orthorhombic AgNaO7Te2 [Imma, no. 74] / DFT (PBEsol) / volume 12.8 Å³ per atom
tetragonal Ta5W [P4/mmm, no. 123] / r²SCAN+SOC / volume 17.6 Å³ per atom
tetragonal CoCuPt [I4mm, no. 107] / DFT (PBEsol) / volume 12.5 Å³ per atom
Ag4PtCu3 [C2/m] / DFT (PBEsol) / volume 14.6 Å³ per atom
UBiTe [P4/nmm] / DFT (PBEsol) / volume 28.1 Å³ per atom
orthorhombic BBaF5 [Amm2, no. 38] / DFT (PBEsol) / volume 13.8 Å³ per atom
monoclinic B8CrW7 [C2, no. 5] / BEEF-vdW / volume 10.3 Å³ per atom
monoclinic BiPb3Ru2 [C2/m, no. 12] / PET-MAD-S 1.6 (machine-learned potential) (remark: doubtful) / volume 26.4 Å³ per atom
Sc4Au2AgGa [R-3m] / PET-OMat-S (machine-learned potential) / volume 19.8 Å³ per atom
Nb4VGa3 [I4/mcm] / MACE-MPA-0 (machine-learned potential) / volume 16.3 Å³ per atom
Fe2P-type GePd2 / r2SCAN meta-GGA / volume 15.0 Å³ per atom
Sc6Se2Te3S [C2] / r2SCAN meta-GGA / volume 22.7 Å³ per atom
tetragonal Cu4LuO8Y [I-4, no. 82] / DFT (PBEsol) / volume 10.6 Å³ per atom
K2NaRhF6 [Fm-3m] / r2SCAN meta-GGA / volume 14.5 Å³ per atom [expt.: volume 14.62 Å³/atom (diffraction)]
monoclinic KLiO2Zn [C2/m, no. 12] / HSE06 hybrid DFT / volume 12.9 Å³ per atom
cubic H6KRhSr [F-43m, no. 216] / PET-OMat-S (machine-learned potential) / volume 13.1 Å³ per atom